Compound & Space group & Functional & Remark & Net moment [μB per atom] & lab value \\
\hline
Ga15 O32 Sn8 Ta1 & P1 & DFT-r2SCAN & - & 0.0 & - \\
Ba1 Bi2 Pd2 & P2$_{1}$/m & r2SCAN+rVV10 & - & 0.0 & - \\
Ge1 Ni1 Rh1 & Pnma & DFT-r2SCAN & - & 0.0 & - \\
PbO (lead(II) oxide) & Cmcm & r2SCAN+rVV10 & - & 0.0 & - \\
ZrCd7Zn8Sn16Sb32 & P-4 & r2SCAN+rVV10 & the magnetic order is undecided & 0.0 & - \\
NaGaCl$_{4}$ (sodium tetrachlorogallate) & P2$_{1}$2$_{1}$2$_{1}$ & DFT-r2SCAN & - & 0.0 & - \\
I8 Ni8 O48 Pb7 Sn1 & C2 & DFT-HSE06 & the magnetic order is undecided & 0.0 & - \\
Al1 Re2 Ti3 & P4/mmm & DFT-r2SCAN & - & 0.0 & - \\
Ca5 Nb4 O15 & P$\bar{3}$m1 & r2SCAN+rVV10 & - & 0.0 & - \\
Mn$_{2}$Fe(CN)$_{6}$ (manganese ferrocyanide) & P$\bar{3}$1m & DFT-r2SCAN & - & 0.0 & - \\
Ca3Au2Bi2 & Immm & DFT-r2SCAN & - & 0.0 & - \\
Au2 Dy1 Si2 & I4/mmm & DFT-r2SCAN & 4f moments left out & 0.0 & - \\
Zn2SeS & P-4m2 & DFT-HSE06 & - & 0.0 & - \\
Ca3 Mn1 Ni1 O6 & R$\bar{3}$c & DFT-r2SCAN & - & 0.0 & - \\
MgRh7 & Fm-3m & DFT-r2SCAN & - & 0.0 & - \\
Mo1 O4 Zr1 & I4$_{1}$/amd & HSEsol & - & 0.0 & - \\
Al2 Mn1 & I4/mmm & DFT-PBEsol & - & 0.0 & - \\
Hg1 La1 Mg11 & C2/m & DFT-r2SCAN & - & 0.0 & - \\
InNbO$_{4}$ (indium niobate) & C2/m & DFT-r2SCAN & - & 0.0 & - \\
GaZrSe & P4/nmm & r2SCAN+rVV10 & - & 0.0 & - \\
Al1 Ir1 U1 & P$\bar{6}$2m & DFT-r2SCAN & - & 0.0 & net moment 0.32 μB/atom (at a low temperature, by magnetisation measurements, on a single crystal) \\
As1 Cu12 Nb3 Te16 & I$\bar{4}$3m & HSEsol & - & 0.0 & - \\
Al2 Mn1 Ni1 & P4/mmm & DFT-r2SCAN & - & 0.7 & Ni0.5Mn0.5Al (alloy, Pm-3m): saturation moment per atom 0.385 μB (4 K, vibrating sample magnetometry) \\
Al1 Pd1 & P2$_{1}$3 & DFT (LDA) & - & 0.0 & - \\